Simulation summary

compound; space group; system; theory; atomic volume [Å³ per atom]; experimental value
silver copper oxide AgCuO4; Imma; +2% [010] uniaxial strain; MACE-MPA-0 (machine-learned potential); 14.4; -
HfZrO4; P-4m2; -1% biaxial strain in the (001) plane; PBE; 11.2; -
nickel monoaluminide; P-3m1; -; r2SCAN+rVV10; 12.5; NiAl (Pm-3m): volume = 11.96 Å³/atom (diffraction)
In2Y3Al3N8; Cm; -; PBE; 14.7; -
InB3N4; P-43m; -; RPBE+D3; 8.1; -
indium gallium nitride InGaN2; R-3m; -; PET-MAD-S 1.6 (machine-learned potential); 11.0; -
cubic perovskite calcium stannate; Pm-3m; pressurized to 2.5 GPa; SevenNet-l3i5 (machine-learned potential); 13.2; CaSnO3 (Pm-3m) at ambient pressure: volume = 10.97 Å³/atom (diffraction)
lithium gold chloride Li2AuCl3; P-3m1; -; PET-MAD-S 1.6 (machine-learned potential); 18.3; -